compound & symmetry & case & functional & remark & result & measured \\
\hline
hexagonal MnHoO3 & #185 & - & PBE+U & - & average volume per atom 12.8 Å3/atom & volume = 12.43 Å³/atom (diffraction) \\
In2GaAlO6 (indium gallium aluminum oxide) & #146 & -3% axial strain in the [11-20] direction & DFT (PBEsol) & - & energy difference ΔE with respect to the unstrained lattice 7.850 meV atom⁻¹; applied uniaxial stress (σ > 0 for tension) -7.518 GPa & - \\
TiTaMo6 intermetallic & #123 & +3% strain along [100], no Poisson relaxation & SevenNet-l3i5 (machine-learned potential) & - & energy difference ΔE with respect to the unstrained lattice 11.96 meV atom⁻¹; applied uniaxial stress (σ > 0 for tension) 7.682 GPa & - \\
MgCd2O3 (magnesium cadmium oxide) & #164 & -1% (0001) biaxial strain & DFT (PBE) & - & wavenumber of the lowest-lying optical phonon at the Brillouin zone centre (negative if imaginary) 88.51 cm^-1 & - \\
PdFe2 intermetallic & #69 & - & PET-OMat-S (machine-learned potential) & - & incompressibility 150 GPa & - \\
Bi2SbTe3 & #156 & +2% equibiaxial strain in (0001), other strain components zero & DFT (LDA) & doubtful: the gap is so narrow that the bands may be crossed or inverted & calculated lowest direct band-gap energy E_dir 0.120 eV & - \\
CdZn2Te3 (cadmium zinc telluride) & #20 & +0.75% (100) biaxial strain & revPBE+D3 & - & average volume per atom 31.1 Å3/atom & - \\
Si7C & #215 & +3% axial strain in the [001] direction & DFT (PBE) & - & N(E) within ~0.2 eV of E_F 0.056 states/eV per atom; energy difference ΔE with respect to the unstrained lattice 6.955 meV atom⁻¹; applied uniaxial stress (σ > 0 for tension) 4.366 GPa & - \\